| crystal | symmetry | system | theory | theoretical electronic band gap [eV] | observed |
|---|---|---|---|---|---|
| Ba2MgCdZn2Se6 | C2/m | +1.6% biaxial strain in the (010) plane | MVS | 2.78 | - |
| TaPt$_2$Ag | I4/mmm | - | GGA-PBEsol | 0.00 | - |
| GaAl$_2$PAs$_2$ | P3m1 | - | DD-r²SCANH | 2.07 | - |
| MoSiSb | P4/nmm | - | mBEEF | 0.00 | - |
| In$_4$Al$_2$AsSb$_5$ | P3m1 | (0001)-plane biaxial strain: +2%, cell clamped out of plane | GGA-PBEsol | 0.00 | - |
| wurtzite cadmium telluride | - | (11$\bar{2}$0)-plane biaxial strain: +3%, cell clamped out of plane | r²SCAN | 0.93 | CdTe (P63mc): band gap = 1.47 eV (film, UV-Vis absorption) |
| Sn$_3$GeO$_8$ | P$\bar{4}$m2 | - | HISS+SOC | 3.92 | - |
| BaGa$_2$As$_2$ | R$\bar{3}$m | - | r²SCAN | 0.00 | - |
| HgInPSe | R3m | - | LDA | 0.00 | - |
| Na$_2$InSbIBr$_5$ | P1 | - | evGW0@PBEsol | 2.99 | - |
| Cd$_5$HgZn$_2$S$_8$ | P3m1 | - | PBEsol+D3(BJ) | 0.60 | - |
| Y2Ga | I4/mcm | - | HSE06 | 0.00 | - |
| Ca$_4$PbTe$_5$ | I4/mmm | - | HSE06 | 1.73 | - |
| Ba2La2InGa3Al4 | I4mm | on the lattice of Ba2Sr2InGa3Al4 | r²SCAN | 0.00 | - |
| NbMnCoGa | F$\bar{4}$3m | - | r²SCAN | 0.18 | - |
| NbAs$_2$ (niobium diarsenide) | C2/m | (100)-plane biaxial strain: +3%, cell clamped out of plane | HISS+SOC | 0.00 | unstrained NbAs2 (C2/m): band gap = 0 eV (a metal, no gap) |
| KNaTl2I4 | P2/m | -1.5% uniaxial strain along [100] | evGW@r²SCAN | 4.85 | - |
| NaHgSbS$_4$ | I$\bar{4}$ | - | HSE12s | 2.82 | - |
| BaCu$_2$GeS$_3$Se | P1 | (100)-plane biaxial strain: +1% | HSE06 | 1.96 | - |
| Si$_3$Ge$_2$Sn | Imm2 | - | HSE06 | 0.85 | - |
| YScS$_3$ | C2/m | - | optPBE-vdW | 1.85 | - |
| ZrNi$_4$Zn | F$\bar{4}$3m | - | LDA | 0.00 | - |
| Sc4B2SbTe | P-6m2 | - | HSE06 | 0.00 | - |
| Sr$_2$SeTe | R$\bar{3}$m | - | GGA-PBEsol | 1.61 | - |